Stillinger-Weber (force field) predicts that Cd3ZnTe4 (P3m1) (remark: without LO-TO splitting) has an ω_max(Γ) of 261 cm-1. r2SCAN meta-GGA gives PdSe2F (C2221) (+2% uniaxial strain along [100]) (remark: without LO-TO splitting) an ω_max(Γ) of 319 cm-1. r2SCAN meta-GGA gives RbAgH₂Cl₄ (I222) (on the lattice of RbAgH2Br4) (remark: without LO-TO splitting) an ω_max(Γ) of 842 cm-1. GGA-PBEsol gives calcium molybdenum oxide (Ca₂MoO₅) (C2) (at 3 GPa) (remark: without LO-TO splitting) an ω_max(Γ) of 805 cm-1. r2SCAN meta-GGA gives In2O3 (C2/m) (+3% uniaxial strain along [100], other dimensions held) (remark: without LO-TO splitting) an ω_max(Γ) of 603 cm-1. As measured, unstrained In2O3 (cubic bixbyite, Ia-3) has a highest zone-centre phonon of 628 cm⁻¹ (powder, 300 K, Raman scattering). r2SCAN meta-GGA predicts that lanthanum bismuth oxide (La₂BiO₂) (I4/mmm) (+0.8% biaxial strain in the (001) plane) (remark: without LO-TO splitting) has an ω_max(Γ) of 421 cm-1. GGA-PBEsol gives Mg3HgSe2Te2 (R3m) (remark: without LO-TO splitting) an ω_max(Γ) of 300 cm-1. MACE-MPA-0 (machine-learned potential) predicts that ordered Sn₀.₅Ge₀.₅ (P3m1) (remark: without LO-TO splitting) has an ω_max(Γ) of 209 cm-1.